Within r2SCAN meta-GGA, white tin (elemental tin) is found to have a mean atomic volume of 27.6 A^3/atom. When it is measured, the volume is 27.06 Å³/atom (298 K, diffraction).
Within DFT (PBEsol), trigonal RuIrPtCu [P3m1] is found to have a mean atomic volume of 13.7 A^3/atom.
calcite CaCO3 [R-3c] was studied in DFT (PBEsol), where its mean atomic volume equals 12.2 A^3/atom. As measured, it has a volume of 12.29 Å³/atom (298 K, diffraction).
Within PET-OMat-S (machine-learned potential), rhombohedral WMoGe [R3m] is found to have a mean atomic volume of 16.0 A^3/atom.
c-boron nitride (biaxial ε_∥ = -1%, (111) plane) was studied in non-SCC DFTB (tight binding), where its mean atomic volume equals 6.2 A^3/atom. As measured, unstrained BN (F-43m) has a volume of 5.91 Å³/atom (diffraction).
orthorhombic LiC [Immm] (at 8 GPa) was studied in PBE+D3, where its mean atomic volume equals 10.0 A^3/atom. When LiC (Immm) at ambient pressure is measured, the volume is 11.99 Å³/atom (diffraction).
cubic HfPtSi [F-43m] was studied in AM05+SOC, where its mean atomic volume equals 18.2 A^3/atom. In the lab, HfPtSi (Pnma) shows a volume of 15.91 Å³/atom (diffraction).
Within DFT (PBE), zinc-blende ZnSe [F-43m] is found to have a mean atomic volume of 23.5 A^3/atom. Experimentally, it has a volume of 22.76 Å³/atom (diffraction).
Within DFT (PBEsol), hexagonal LuCdGe [P6_3mc] is found to have a mean atomic volume of 20.4 A^3/atom.
NaTl-type NaIn was studied in r2SCAN meta-GGA, where its mean atomic volume equals 24.6 A^3/atom. Experimentally, it has a volume of 24.63 Å³/atom (diffraction).
Within PET-MAD-S 1.6 (machine-learned potential), SrAg5 [P6/mmm] is found to have a mean atomic volume of 21.6 A^3/atom. In experiments on it, the volume is 21.47 Å³/atom (diffraction).
Cr3Si-type trimolybdenum silicide was studied in DFT-LDA, where its mean atomic volume equals 14.1 A^3/atom. Experimentally, Mo3Si (Pm-3n) has a volume of 14.64 Å³/atom (diffraction).
InGaAlN3 [P3m1] was studied in PET-MAD-S 1.6+D3(BJ) (machine-learned potential), where its mean atomic volume equals 12.3 A^3/atom.
Within DFT-LDA, tetragonal KCdBi [P4/nmm] is found to have a mean atomic volume of 31.2 A^3/atom.
trigonal YAlN2 [P3m1] (biaxial ε_∥ = -1.5%, (0001) plane) was studied in DFT-LDA, where its mean atomic volume equals 13.6 A^3/atom.
orthorhombic Al3P2N [Imm2] was studied in TPSS, where its mean atomic volume equals 16.6 A^3/atom.
Within DFT (PBEsol), ceria (CeO2) [Fm-3m] (at 6 GPa) is found to have a mean atomic volume of 12.7 A^3/atom. As measured, CeO2 (Fm-3m) at ambient pressure has a volume of 13.19 Å³/atom (295 K, diffraction).
Within DFT (PBE), hexagonal cadmium(II) selenide is found to have a mean atomic volume of 29.6 A^3/atom. When CdSe (P63mc) is measured, the volume is 28.05 Å³/atom (diffraction).
Within DFT (PBEsol), rock-salt BaSe [Fm-3m] is found to have a mean atomic volume of 35.1 A^3/atom. Measurements on it find a volume of 35.94 Å³/atom (diffraction).
rhombohedral HfVWC2 [R3m] was studied in DFT (PBE), where its mean atomic volume equals 12.1 A^3/atom.
Within optB88-vdW, IrO2 [P42/mnm] (-0.75% biaxial strain in the (100) plane) is found to have a mean atomic volume of 10.8 A^3/atom. Measurements on unstrained IrO2 (P42/mnm) find a volume of 10.68 Å³/atom (diffraction).
trigonal NbTa2 [P-3m1] was studied in DFT (PBEsol), where its mean atomic volume equals 17.6 A^3/atom.
GaBP2 [P-4m2] (at 3 GPa) was studied in DFT (PBE), where its mean atomic volume equals 15.5 A^3/atom.
Within PET-MAD-S 1.6 (machine-learned potential), cubic BaCl2 [Fm-3m] (at 4 GPa) is found to have a mean atomic volume of 29.8 A^3/atom. Experiment gives BaCl2 (Fm-3m) at ambient pressure a volume of 32.95 Å³/atom (diffraction).
trigonal InAl2N3 [P3m1] was studied in DFT-LDA, where its mean atomic volume equals 11.8 A^3/atom.
AlB3N4 [P-43m] was studied in GFN1-xTB (tight binding), where its mean atomic volume equals 7.2 A^3/atom.
wurtzite InN [P63mc] (at 20 GPa) was studied in PBEsol+D3(BJ), where its mean atomic volume equals 13.8 A^3/atom. In the lab, InN (P63mc) at ambient pressure shows a volume of 15.39 Å³/atom (diffraction).
tetragonal NaMgAs [P4/nmm] (biaxial ε_∥ = -1%, (001) plane) was studied in DFT-LDA, where its mean atomic volume equals 21.5 A^3/atom. Experimentally, unstrained NaMgAs (P4/nmm) has a volume of 23.18 Å³/atom (diffraction).
tetragonal B2AsN [P-4m2] was studied in DFT (PBEsol), where its mean atomic volume equals 9.4 A^3/atom.
B2 MgY (+2.4% axial strain in the [110] direction) was studied in DFT (PBEsol), where its mean atomic volume equals 26.8 A^3/atom. In experiments on unstrained MgY (Pm-3m), the volume is 27.20 Å³/atom (diffraction).
Within PET-OMAD-S (machine-learned potential), cubic CdAu3 [Pm-3m] is found to have a mean atomic volume of 17.5 A^3/atom. As measured, CdAu3 (P4/mmm) has a volume of 17.46 Å³/atom (diffraction).
zinc-blende gallium monophosphide [F-43m] was studied in MS2, where its mean atomic volume equals 20.7 A^3/atom. In the lab, GaP (F-43m) shows a volume of 20.24 Å³/atom (diffraction).